formula; space group; system; measured; method; remark; formation energy [eV]
TaWS4; P-6m2, no. 187; neutral W vacancy defect (Vac_{W}), 24-atom cell, from the pure elements; -; SevenNet-0 (machine-learned potential); doubtful: it includes the strain energy of another functional's geometry; 4.32
Ge3Si3N8; Imm2; neutral Si vacancy (4-fold site), 28-atom cell, from the pure elements; -; r²SCAN; doubtful: it includes the strain energy of another functional's geometry; 8.99
MoReS4; -; neutral Re vacancy defect (Vac_{Re}) in a sheet, 36-atom cell, from the pure elements; -; PBE; doubtful: it includes the strain energy of another functional's geometry; 1.30
GaAlNAs; P3m1, no. 156; neutral Ga-on-Al antisite (Ga_{Al}), 36-atom cell, from the pure elements; -; r²SCAN; -; 0.74
CdTe; P3m1; neutral Cd vacancy, 36-atom cell, Cd-rich; -; PBEsol; -; 2.45
ScInAl2N4; P3m1; neutral In-on-Sc antisite, 32-atom cell, from the pure elements; -; PET-OMat-S (machine-learned potential); -; 3.65
VBrCl; Cm, no. 8; neutral Br vacancy defect (Va_{Br}), 36-atom cell, from the pure elements; -; PET-OMat-S+D3(BJ) (machine-learned potential); doubtful: it relaxed to a cell whose proportions differ from the given one's by over 8%; 3.71
Ru4PdNi3Si4; Pm; neutral Ru vacancy (site 1 of 4), 24-atom cell, from the pure elements; -; rev-vdW-DF2; doubtful: it includes the strain energy of another functional's geometry; 1.09
MgV2O6; C2/m, no. 12; neutral O vacancy defect (Va_{O}) (3-fold site), 27-atom cell, from the pure elements; -; r²SCAN; -; 4.47
Sc2InGaO6; R3, no. 146; neutral Sc vacancy defect (Vac_{Sc}) (site 1 of 2), 40-atom cell, from the pure elements; -; PBEsol; -; 13.57
TiMoAl6; C2/m; neutral Al vacancy (next to 8 Al, 3 Mo and 1 Ti), 24-atom cell, from the pure elements; -; MACE-MPA-0 (machine-learned potential); -; 1.62
AlGaAsSb; Pm, no. 6; neutral Sb vacancy defect (Vac_{Sb}) (site 2 of 2), 32-atom cell, from the pure elements; -; LDA; -; 2.15
HfTe2; P-3m1, no. 164; neutral Te vacancy defect (Vac_{Te}), 27-atom cell, Hf-rich; -; LDA; doubtful: it includes the strain energy of another functional's geometry; 1.83
anti-ThCr2Si2-type La2BiO2; -; neutral La vacancy defect (Vac_{La}), 25-atom cell, from the pure elements; -; SCAN; doubtful: it includes the strain energy of another functional's geometry; 7.91
Mg3CdS4; Pm-3m, no. 221; neutral interstitial S (S_{i}), 32-atom cell, from the pure elements; -; r²SCAN; doubtful: it includes the strain energy of another functional's geometry; 1.65
Ag6SnSb; Pmm2; neutral Ag vacancy (site 4 of 4), 32-atom cell, from the pure elements; -; AM05; doubtful: it includes the strain energy of another functional's geometry; 0.84
NbWAlC; P-6m2, no. 187; neutral Al vacancy defect (Vac_{Al}) (next to 6 Al and 6 Nb), 32-atom cell, from the pure elements; -; r²SCAN; doubtful; 3.06
Co3NiSi8; Cmmm, no. 65; neutral Co vacancy defect (Vac_{Co}) (site 1 of 2), 24-atom cell, from the pure elements; -; PBEsol; -; 2.83
NbSi2; P3_212, no. 153; neutral Nb vacancy defect (Vac_{Nb}), 27-atom cell, Nb-rich; -; PBEsol; -; 4.11
CuAu-ordered AlGaAs2; P-4m2; neutral Al-on-Ga antisite, 64-atom cell, from the pure elements; -; PBE; -; -0.29
body-centered cubic Nb; -; neutral vacancy (Vac_{Nb}), 32-atom cell, from the pure elements; Nb (Im-3m): vacancy formation energy = 2.65 eV (by positron annihilation); PBEsol; doubtful: it includes the strain energy of another functional's geometry; 2.95
TiW2CN2; P-6m2; neutral N-on-C antisite, 24-atom cell, from the pure elements; -; PBE; doubtful: it includes the strain energy of another functional's geometry; -0.10
Y2InN3; I4/mmm; neutral Li interstitial, 30-atom cell, from the pure elements; -; PET-OMat-S (machine-learned potential); -; 1.48
ScGaAl2O6; Cm, no. 8; neutral Al vacancy defect (Vac_{Al}) (site 2 of 2), 30-atom cell, from the pure elements; -; r²SCAN; doubtful: it includes the strain energy of another functional's geometry; 12.92